First-principles data

compound & symmetry & system & functional & result & lab value \\
\hline
Cu$_{2}$FeSnS$_{4}$ & Fmm2 & - & PET-OMat-S (machine-learned potential) & volume 20 Å³ per atom & Cu2FeSnS4 (P-42m): volume 19.84 Å³/atom (diffraction) \\
AgSb$_{2}$F$_{12}$ & P$\bar{1}$ & +1.6% biaxial strain in the (001) plane & r²SCAN+D3(BJ) & energy relative to the unstrained cell 0.651 meV/atom; mean in-plane stress, positive in tension 0.520 GPa & - \\